DFT results

formula, space group, system, method, remark, result, measured
Fe3 Hf4 Mn1, "P4/mmm, tetragonal", -, BEEF-vdW, -, N(E) within ~0.2 eV of EF 0.543 states/eV per atom; spin polarization P close to the Fermi level -18.68 %; maximum atom-resolved spin moment 0.243 μ_B, -
C2 Pt1 Ti3, "P63/mmc, hexagonal", "substitutional Si impurity at the C site, 1-in-16 replacement", r2SCAN, -, ΔE_sub 3.9 eV, -
C4 Hf1 Zr3, "R-3m, rhombohedral", "substitutional P impurity at the C site (next to 6 Zr), 1-in-16 replacement", MACE-MPA-0 (machine-learned potential), -, ΔE_sub 0.2 eV, -
Ga2 Ru1 Sc6 (10-10), "P-62m, hexagonal", film thickness 13.2 Å, LDA, -, electron work function 2.9 eV, -
Ru2Ni3Cu2, R-3m, -, MS-B86bl, -, N(E) within ~0.4 eV of EF 0.990 states/eV per atom; spin polarization P close to the Fermi level -35.47 %; maximum atom-resolved spin moment 0.739 μ_B, -
WAl3, C2/m, "Zr substituting for W (11-fold site), 25% Zr", PBEsol, -, N(E) within ~0.4 eV of EF 0.353 states/eV per atom, -
Cd1 Pb2 Te3 (001), "Immm, orthorhombic", film thickness 19.9 Å, WC, -, ionisation energy 4.5 eV, -
Ge2 Ir2 U1 (100), "P4/nmm, tetragonal", film thickness 6.2 Å, PET-OMat-S (machine-learned potential), not the ground state, surface energy 1.4 J m⁻², -
Ru6 Ta1 Ti1, "P4/mmm, tetragonal", -, r2SCAN, -, a-axis length 3.836 Å; unit-cell edge length c 7.773 Å, -
B4 Cr1, "Pnnm, orthorhombic", -, MACE-MPA-0 (machine-learned potential), -, volume per atom 7 A^3/atom, "B4 Cr1 (Immm): volume 7.48 Å³/atom (293 K, diffraction)"
Cu1 Pt7, "Fm-3m, cubic", "substitutional Al impurity at the Cu site, 1-in-4 replacement", r2SCAN, -, N(E) within ~0.4 eV of EF 1.036 states/eV per atom, -
omega-Ti, -, "substitutional Zr atom (14-fold site), 1-in-36 replacement", BEEF-vdW, doubtful: it includes the strain energy of another functional's geometry, ΔE_sub 0.2 eV, -